First-principles data

- Pb₃S₂Se (I4/mmm), under biaxial strain of -0.5% in the (001) plane: HSE06@PBE calculated Eg 0.48 eV
- intermetallic PdAu₂In₃ (Cmmm), under biaxial strain of -3% in the (100) plane: DFT (PBEsol) density of electronic states g(E) within roughly 0.4 eV on either side of the Fermi level 0.370 states/eV per atom, mean in-plane stress (negative in compression) -3.798 GPa
- thallium metaniobate (Pbcm): PBEsol+U conduction-band effective mass 1.19 m₀
- Mn2PtPd (Pmmm): DFT (PBE) (remark: doubtful: it includes the strain energy of another functional's geometry) ΔEf -0.39 eV/atom
- barium calcium iron oxide (BaCaFe₂O₆) (P4/mmm), FM spin arrangement: DFT (PBEsol) net magnetization 0.69 μB per atom
- yttrium scandium aluminum nitride (YScAlN₃) (Imm2): PET-OMAD-S (machine-learned potential) (remark: without LO-TO splitting) maximum zone-center phonon frequency (no LO-TO splitting) 602 cm^-1
- KLaSn2O6 (P4/mmm): MACE-MPA-0 (machine-learned potential) G_VRH 82.00 GPa, modulus of elasticity (Hill average) 207.5 GPa, elastic stiffness c11 268.7 GPa, elastic stiffness c12 74.11 GPa, elastic stiffness c13 90.98 GPa, elastic stiffness c33 279.8 GPa
- nickeline (NiAs) (P63/mmc), -2% biaxial strain in the (0001) plane: MACE-MPA-0 (machine-learned potential) average volume per atom 14.3 Å³ per atom; vs experiment: unstrained NiAs (P63/mmc): volume 14.07 Å³/atom (diffraction)